## hexagonal U3O8
r2SCAN results
volume: 15.1 Å³/atom
measured: U3O8 (C222): volume 15.08 Å³/atom (diffraction)

## Li11Mn2Rh4Ir3O20 [P-1, No. 2]
r²SCAN+U results
theoretical density: 6.64 g/cm3
Fermi-level density of states: 0.168 per eV per atom

## LaO(O3) [Pcca]
r²SCAN+rVV10 results
heat of formation: -1.80 eV/atom

## Cs2SrMgBi2 [Pccm, No. 49]
r²SCAN+rVV10 results
theoretical density: 5.09 g/cm3
formation energy with respect to competing phases: 20 meV atom⁻¹
cohesive energy (E_coh): 2.49 eV/atom

## V3Cr2OsSi2 [P-4m2, No. 115]
r2SCAN results
heat of formation: -0.39 eV/atom

## BaGeTeO6 [P312]
HSE06 results
total magnetic moment per atom: 0.00 Bohr magnetons per atom

## TaSCl [R3m, No. 160]
r2SCAN results
volume: 20.1 Å³/atom

## Hf2NbO6Br [Ama2, No. 40]
r²SCAN+rVV10 results
volume: 15.4 Å³/atom

## CsTaTe3 [P63/mmc, No. 194]
r2SCAN results
volume: 37.4 Å³/atom

## hexagonal antiperovskite Ba3SbN [P63/mmc]
r²SCAN+rVV10 results
incompressibility: 31 GPa

## Cs2TiS3 [Cmcm, No. 63]
r²SCAN+rVV10 results
exothermicity of the O2 uptake reaction: 5.29 eV per molecule
relative mass taken up as O2 in the first step: 7.8 %

## ordered Ni2Ge0.5Si0.5 [Pmc21, No. 26]
r2SCAN results
incompressibility: 197 GPa

## RbAuF4 [P42/m]
PBE0 results
computed smallest direct gap: 5.93 eV
theoretical density: 3.35 g/cm3
formation energy with respect to competing phases: 41 meV atom⁻¹
measured: RbAuF4 (KBrF4 type, I4/mcm): density 5.25 g/cm³ (powder, X-ray density)

## BaGdSb [I4/mmm]
r2SCAN results
theoretical density: 6.27 g/cm3
formation energy with respect to competing phases: 18 meV atom⁻¹
cohesive energy (E_coh): 3.92 eV/atom
Fermi-level density of states: 0.72 per eV per atom

## HfZrNi2Si2 [P21/m, No. 11], nonmagnetic calculation
PBE results
theoretical density: 8.24 g/cm3
cohesive energy (E_coh): 6.11 eV/atom
Fermi-level density of states: 0.17 per eV per atom

## NaZnIn2S4 [R-3m]
r²SCAN+rVV10 results
heat of formation: -0.86 eV/atom

## Cs2MoO2F4 [Imm2, No. 44]
r²SCAN+rVV10 results
total magnetic moment per atom: 0.00 Bohr magnetons per atom

## U2RuGa8 [P4/mmm, No. 123]
r2SCAN results
maximum magnetic moment on an individual atom: 2.21 μB
saturation magnetic polarisation Js: 0.00 T
abs((N_↑ − N_↓)/(N_↑ + N_↓)) at EF: 0.0 %
lowest energy among non-FM spin configurations, referenced to FM: -117 meV per magnetic atom

## NaSb [P21/c]
HSE06 results
computed smallest direct gap: 1.09 eV
computed E_gap with SO coupling: 0.89 eV
theoretical density: 4.03 g/cm3
formation energy with respect to competing phases: -32 meV atom⁻¹
measured: band gap 0.82 eV, density 4.03 g/cm³ (monoclinic, calculated from crystal structure)

## Li8GeO6 [R-3, No. 148]
r2SCAN results
volume: 8.0 Å³/atom
measured: Li8GeO6 (P63cm): volume 9.37 Å³/atom (diffraction)

## BaSi [Cmcm], (010) surface
PBE results
surface energy: 0.25 J m-2

## SrNiPd4Ge3 [Cmcm, No. 63]
r2SCAN results
heat of formation: -0.59 eV/atom

## Cs2GaAlH4 [P21/m]
r2SCAN results
heat of formation: -0.28 eV/atom

## MnPoF6 [Fm-3m]
PBE+U results
theoretical density: 3.93 g/cm3

## FeO(OH) [P212121]
r²SCAN+U results
volume: 13.7 Å³/atom
measured: FeO(OH) (Cmc21): volume 9.32 Å³/atom (diffraction)

## Hg2HfF8 [P21/c]
a learned potential, on a structure that the potential relaxed and DFT didn't results
equilibrium volume V0 from ML force field relaxation only (no DFT relaxation): 12.94 Å³/atom
E_f (MLIP energy and geometry, not DFT-relaxed): -2.656 eV/atom
MLIP energy above competing phases (MLIP-relaxed structure, no DFT relaxation): 21 meV atom⁻¹

## MgSO4 [P21/c, No. 14]
r2SCAN results
computed smallest direct gap: 6.54 eV

## LuCo3Ni2 [P6/mmm, No. 191]
r2SCAN results
volume: 13.3 Å³/atom

## Zr5MnGe3 [P-62m, No. 189]
r2SCAN results
total magnetic moment per atom: 0.00 Bohr magnetons per atom

## TbPd4In3 [Im-3m]
PBE results
G: 23.7 GPa
tensile modulus: 66 GPa

## Pr2RhGe2 [C2/m, No. 12]
PBE results
theoretical density: 7.61 g/cm3
Fermi-level density of states: 0.61 per eV per atom

## ZrCuAl [Imma, No. 74]
r2SCAN results
maximum magnetic moment on an individual atom: 0.60 μB
saturation magnetic polarisation Js: 0.25 T
abs((N_↑ − N_↓)/(N_↑ + N_↓)) at EF: 3 %
lowest energy among non-FM spin configurations, referenced to FM: 28 meV per magnetic atom